Computed values

FeZr2 in I4/mcm, point defect Fe_i⁰, 24 atoms per supercell by DFT (r2SCAN) → maximum change in position of a host atom 0.264 Å
FeSb2, (001) film, about 8 Å thick by DFT (r2SCAN) → work function Φ 4.39 eV
AuScSi in P-6m2, (11-20) surface, 4.2-Å-thick slab by DFT (r2SCAN) → work function Φ 4.40 eV
ordered GaTe0.5Se0.5 in P3m1 by PBE+D3 → electron band mass 0.07 m₀
CGe5Si6 in Cm by DFT (r2SCAN) (remark: doubtful: it includes the strain energy of another functional's geometry) → formation energy from the elements 0.17 eV per atom
Pd2Sb2SeTe in P21 by revTPSS → DOS near EF (about ±0.4 eV) 0.424 states/eV per atom
SnC in Fm-3m, (001) surface, 9.5 Å film by DFT (PBEsol) → average nearest-neighbor distance 2.334 Å, distance between the top and bottom atomic planes of the slab 7.058 Å, min. internuclear distance 2.313 Å
α-Cr, (1 1 1) surface, 8.9-Å-thick slab by r2SCAN+rVV10 (remark: doubtful: it includes the strain energy of another functional's geometry) → surface formation energy 4.05 J m-2; vs expt.: Cr (Im-3m): mean surface energy 2.3 J/m² (at the melting point)
O3SiZn in P-1 by DFT (PBEsol) → cell length a 2.877 Å, cell length b 5.426 Å, unit cell dimension c 7.855 Å
AlBiV in P3112, (0001) surface, 12.1-Å-thick slab by DFT (PBE) (remark: doubtful) → DOS near EF (about ±0.2 eV) 0.702 states/eV per atom, spin polarization P close to the Fermi level -14.25 %, largest single-site spin moment (m_max) 1.752 μB
Hf2S6Zr in C2/m by DFT-LDA → hole effective mass (harmonic mean over directions) 0.613 m₀
cubic Na3PS4, (0 0 1) surface, 17.3-Å-thick slab by DFT (PBEsol) → surface formation energy 0.31 J m-2
Ge3Si5 in Pmm2, Ga substituting for Ge (site 1 of 3), 1 in 12 by DFT (PBEsol) → cell length a 3.915 Å, cell length b 3.888 Å, unit cell dimension c 11.11 Å, average distance from the dopant site to its 4 nearest neighbors 2.418 Å, volumetric strain based on volume per atom 0.141 %
GeMg2O6Si in R3, point defect V_Ge⁰, 40 atoms per supercell by DFT (PBE) → mean outward NN displacement Δr around the defect 0.204 Å, maximum change in position of a host atom 0.364 Å
WMo3SeTe7 in Pm, sheet, 2 layers by vdW-DF-cx → DOS near EF (about ±0.2 eV) 0.305 states/eV per atom
Bi2InSbTe6, two-dimensional structure by SCAN (remark: doubtful) → valence band maximum below the vacuum level 5.45 eV
Ce2Al2GeSi in Imm2, (010) surface, 4.2 Å film by DFT (PBE) → surface formation energy 1.15 J m-2
half-Heusler YAuSn in F-43m, (110) surface, 9.4 Å film by DFT (PBE) → work function Φ 3.82 eV
In6S2Se3Te, point defect I_S in a sheet, site fraction 1/6 by r2SCAN+D3(BJ) (remark: doubtful) → work function Φ 3.87 eV
hexagonal BiNa3 in P63/mmc, (0001) surface, 14.4-Å-thick slab by DFT (PBE) → electron affinity χ 2.72 eV
N5ScV4 in P4/mmm, point defect Vac_V⁰, 30 atoms per supercell by DFT (PBE) → DOS near EF (about ±0.4 eV) 0.492 states/eV per atom, spin polarization P close to the Fermi level -1.64 %, net spin magnetic moment per cell 1.825 μB, largest single-site spin moment (m_max) 0.438 μB
Si4TiV in P2/c by DFT-LDA → cell length a 5.792 Å, cell length b 4.630 Å, unit cell dimension c 5.773 Å
MoS2Te2W in P-6m2, point defect S_W⁰, relative to the pure elements, supercell of 24 atoms by rev-vdW-DF2 → energy of formation 4.39 eV
cubic BaF2 in Fm-3m, (111) surface, 7.2 Å film by HSE06@PBE → calculated band gap 7.97 eV; vs expt.: bulk BaF2 (cubic fluorite, Fm-3m): band gap 11.0 eV
In4GaAs2Sb3 in Cm, (010) surface, 4.4 Å film by hybrid DFT (HSE06) → electron affinity χ 3.48 eV
Ga2CS in P3m1, Cd substituting for Ga (3-fold site), under +2% of biaxial strain in the (0001) plane (on the ordered crystal's own axes), 5.56% Cd by DFT (PBE) → cell length a 3.607 Å, unit cell dimension c 6.236 Å, average distance from the dopant site to its 3 nearest neighbors 2.289 Å, volumetric strain based on volume per atom 0.758 %
ordered InP0.5Sb0.5 in P3m1, +0.5% biaxial strain in the (0001) plane by DFT (r2SCAN) → DOS near EF (about ±0.4 eV) 0.034 states/eV per atom
KMnP in P4/nmm, (1 0 0) surface, 7.6-Å-thick slab by DFT (PBE) (remark: not the ground state) → DOS near EF (about ±0.2 eV) 0.649 states/eV per atom, spin polarization P close to the Fermi level -30.72 %, largest single-site spin moment (m_max) 2.779 μB
alpha-CsCl in Pm-3m, (110) surface, 23.0 Å film by PET-OMat-S (machine-learned potential) → surface formation energy 0.14 J m-2
ordered Mg0.25Zn0.75O in Cm by HSE06@PBE → calculated Eg (direct) 2.995 eV; vs expt.: Mg0.25Zn0.75O (alloy, P63mc): band gap 3.83 eV (film, optical absorption)
wurtzite BP in P63mc, Ga substituting for B, 1 in 18 by DFT (PBE) → cell length a 3.236 Å, unit cell dimension c 5.367 Å, average distance from the dopant site to its 4 nearest neighbors 2.221 Å, volumetric strain based on volume per atom 3.623 %
Co2FeNi3 in P4mm by DFT (r2SCAN) → net magnetic moment μ 1.43 Bohr magnetons per atom